{"formula": "triclinic ordered PdBr0.5Cl1.5", "sg": "P-1", "xc": "HSE", "computed direct band gap [eV]": 2.50}
{"formula": "monoclinic EuPSe3", "sg": "P21/c", "xc": "GGA-PBE", "computed direct band gap [eV]": 0.26}
{"formula": "monoclinic EuGaO2Cl", "sg": "C2/m", "xc": "r²SCAN", "computed direct band gap [eV]": 0.17}
{"formula": "trigonal KMnSbCl6", "sg": "P312", "xc": "r²SCAN", "computed direct band gap [eV]": 3.57}
{"formula": "monoclinic BaSr2UO6", "sg": "Pc", "xc": "HSE", "computed direct band gap [eV]": 4.21}
{"formula": "orthorhombic Be2BO2(BO3)", "sg": "Ima2", "xc": "HSE", "computed direct band gap [eV]": 7.45}
{"formula": "rock-salt RbF", "sg": "Fm-3m", "xc": "PBE0", "computed direct band gap [eV]": 8.41, "crystal density [g/cm^3]": 3.77, "expt.": "band gap 10.4 eV, density 3.8665 g/cm³ (NaCl structure)"}
{"formula": "monoclinic ordered Rb0.5Na0.5Sn", "sg": "P21/c", "xc": "HSE", "computed direct band gap [eV]": 1.12}
{"formula": "cubic Rb2LiGdCl6", "sg": "Fm-3m", "xc": "r²SCAN", "computed direct band gap [eV]": 4.25}
{"formula": "trigonal BaOs2O6", "sg": "P-31m", "xc": "HSE", "computed direct band gap [eV]": 2.37, "crystal density [g/cm^3]": 7.46}
{"formula": "trigonal CaCu2S2", "sg": "P-3m1", "xc": "HSE", "computed direct band gap [eV]": 2.38, "crystal density [g/cm^3]": 4.40, "energy above the convex hull of competing phases [meV/atom]": -7}
{"formula": "Hg2TeI2", "sg": "Cc", "xc": "HSE", "computed direct band gap [eV]": 2.01, "crystal density [g/cm^3]": 6.23, "energy above the convex hull of competing phases [meV/atom]": 19}
{"formula": "tetragonal ThSn2Te4", "sg": "I-42d", "xc": "HSE", "computed direct band gap [eV]": 1.21}
{"formula": "tetragonal Rb9Mn2Te4Cl5", "sg": "I4/mmm", "xc": "r²SCAN+rVV10", "computed direct band gap [eV]": 2.78}
{"formula": "orthorhombic BiIrSe2S", "sg": "Pnma", "xc": "HSE", "computed direct band gap [eV]": 1.77}
{"formula": "rhombohedral ordered Mg0.4Cd0.6Te", "sg": "R3m", "xc": "HSE", "computed direct band gap [eV]": 1.99, "expt.": "Mg0.4Cd0.6Te (alloy, F-43m): band gap 2.35 eV (film, 5 K)"}
{"formula": "tetragonal CsCaP", "sg": "P4/nmm", "xc": "HSE", "computed direct band gap [eV]": 2.62}
{"formula": "cubic Cs2SeBr6 (cesium hexabromoselenate)", "sg": "Fm-3m", "xc": "HSE", "computed direct band gap [eV]": 2.69}
{"formula": "double perovskite lanthanum nickel manganite", "sg": "P21/c", "xc": "r²SCAN+U", "computed direct band gap [eV]": 2.36}
{"formula": "CoOF", "sg": "P42/m", "xc": "r²SCAN+U", "computed direct band gap [eV]": 1.75}
{"formula": "BaLu2O4", "sg": "P21/m", "xc": "HSE", "computed direct band gap [eV]": 4.81}
{"formula": "Bi2Se3", "sg": "C2/m", "xc": "HSE06+D3", "computed direct band gap [eV]": 0.73, "crystal density [g/cm^3]": 8.17, "energy above the convex hull of competing phases [meV/atom]": 54, "expt.": "Bi2Se3 (tetradymite, R-3m): band gap 0.27 eV (298 K), density 7.51 g/cm³"}
{"formula": "monoclinic AgPbI3", "sg": "P21/m", "xc": "r²SCAN+rVV10", "computed direct band gap [eV]": 2.78}
{"formula": "rhombohedral germanium telluride", "xc": "HSE", "computed direct band gap [eV]": 0.98}